DFT-r2SCAN gives Ti4Co2AuIn4 (P2/m) a cell volume per atom of 17.5 Å^3/atom. DFT-PBEsol gives CaCuSbTe3 (P21/m) a cell volume per atom of 28.3 Å^3/atom. HSEsol gives GaHS (Amm2) a computed lowest direct bandgap of 3.972 eV. SCAN gives BaMg2Si2Sr (P4mm) (uniaxially strained by -2.4% along [100]) a density of states within about 0.2 eV of the Fermi energy of 0.068 states/eV per atom. DFT (LDA) gives VMo3S7Se (Cm) a computed bandgap of 0.00 eV. DFT (LDA) predicts that CuPd5 (Cmmm) (under biaxial strain of +1.5% in the (001) plane, other dimensions fixed) has a density of states within about 0.2 eV of the Fermi energy of 1.462 states/eV per atom. r2SCAN+D3(BJ) gives C18H14N2S4 (P21/c) (-1% biaxial strain in the (100) plane) a cell parameter a of 8.481 Å, a b-axis length of 12.68 Å, a lattice parameter c of 7.850 Å, a ρ_calc of 1.561 g/cc, an average distance from each atom to its closest neighbor of 1.249 Å and a shortest S–neighbor distance in the first coordination shell of 1.719 Å. When C18H14N2S4 (P21/c) is measured, a = 8.506, b = 13.054, c = 7.966 Å (295 K, X-ray diffraction, on the paper's own axes). DFT-PBE predicts that TmMn6GaGe5 (P6mm) has a cell parameter a of 5.162 Å and a lattice parameter c of 8.143 Å. LDA (VWN) gives PtSe6SnZr (P3m1) (+3% (0001) biaxial strain) a density of states within about 0.2 eV of the Fermi energy of 0.145 states/eV per atom. SevenNet-l3i5 (machine-learned potential) gives Ag3Cu2Sc6Zn (I4mm) a Hill-averaged shear modulus G_H of 23.61 GPa, a Hill-averaged Young's modulus of 64.24 GPa, an elastic constant C11 of 112.1 GPa, an elastic constant C12 of 53.71 GPa, an elastic constant C13 of 66.57 GPa and an elastic constant C33 of 93.30 GPa. LDA+SOC predicts that B3 beryllium telluride (-0.8% (111) biaxial strain) has a computed bandgap of 1.47 eV. In experiments on unstrained BeTe (zincblende, F-43m), the band gap is 2.7 eV. PET-OMAD-S (machine-learned potential) gives K4CuAgSbBi (Cm) (+1.5% uniaxial strain along [001]) an E_strained − E_unstrained of 0.403 meV per atom and a σ (uniaxial, tension positive) of 0.260 GPa. DFT-r2SCAN gives GeHf2 (I4/mcm) (under biaxial strain of +1.6% in the (110) plane, other dimensions fixed) (remark: doubtful) a density of states within about 0.2 eV of the Fermi energy of 0.371 states/eV per atom. DFT-HSE06 gives ordered Mg0.5Hg0.5S (Cm) (-2% (001) biaxial strain) a computed lowest direct bandgap of 2.080 eV, an E_strained − E_unstrained of 4.277 meV per atom and an average in-plane normal stress (+ tensile, − compressive) of -1.415 GPa. DFT-PBEsol gives GeO4Ti (P-421m) a cell volume per atom of 9.9 Å^3/atom. PET-MAD-S 1.6+D3(BJ) (machine-learned potential) predicts that Hg2PbTe3 (Cmc21) has a frequency of the lowest Γ-point optical mode (negative values denote imaginary frequencies) of 16.35 cm⁻¹. r2SCAN+D3(BJ) predicts that H2HfSe2 (C2/m) has a bulk modulus B of 17 GPa. DFT-HSE06 gives AgHfTi (I4mm) a computed bandgap of 0.00 eV. rev-vdW-DF2 predicts that BaH4O4P2 (Ccce) has a cell volume per atom of 13.3 Å^3/atom. In the lab, it shows a volume of 13.64 Å³/atom (296 K, diffraction). evGW0@PBEsol predicts that Be2Se3Te2Zn3 (R3m) (under an applied pressure of 1 GPa) has a computed lowest direct bandgap of 2.111 eV. EAM (force field) gives purple plague (AuAl2) (shear strain of +3% between the [001] and [110] directions) an E_strained − E_unstrained of -2.003 meV per atom and a σ_shear of -1.071 GPa. r2SCAN+D3(BJ) gives Ti2NbSnS8 (P2/m) a formation energy from the elements of -1.22 eV atom⁻¹. DFT-r2SCAN gives LaPtAl (C2/m) a cell volume per atom of 23.4 Å^3/atom. SCAN gives C2MoN2Nb3 (P3m1) a formation energy from the elements of -0.78 eV atom⁻¹. PET-OMAD-S (machine-learned potential) predicts that Hg2Be2SeTe3 (P3m1) (+2.4% biaxial strain in the (10-10) plane) has an E_strained − E_unstrained of 8.531 meV per atom and an average in-plane normal stress (+ tensile, − compressive) of 2.135 GPa. mBEEF gives Al4As4GaInN2 (C2/m) a computed bandgap of 0.00 eV. PET-OMat-S+D3(BJ) (machine-learned potential) predicts that joséite-B (Bi4STe2) has a frequency of the lowest Γ-point optical mode (negative values denote imaginary frequencies) of 32.51 cm⁻¹. DFT-PBEsol gives Ge5SiSn6 (P3m1) (-0.8% (0001) biaxial strain) a cell volume per atom of 28.0 Å^3/atom. DFT-HSE06 predicts that Sc4CoCu2Ga (R-3m) has a formation energy from the elements of -0.36 eV atom⁻¹. DFT-PBEsol predicts that Co2PtSc (P4/mmm) (remark: doubtful: it relaxed to a cell whose proportions differ from the given one's by over 8%) has a formation energy from the elements of -0.43 eV atom⁻¹. DFT-HSE06 predicts that AgAuLa2Mg4 (Amm2) (+3.6% (010) biaxial strain) has a computed bandgap of 0.00 eV. PET-OMAD-S (machine-learned potential) gives Cu2K2STe (Amm2) a cell volume per atom of 30.5 Å^3/atom.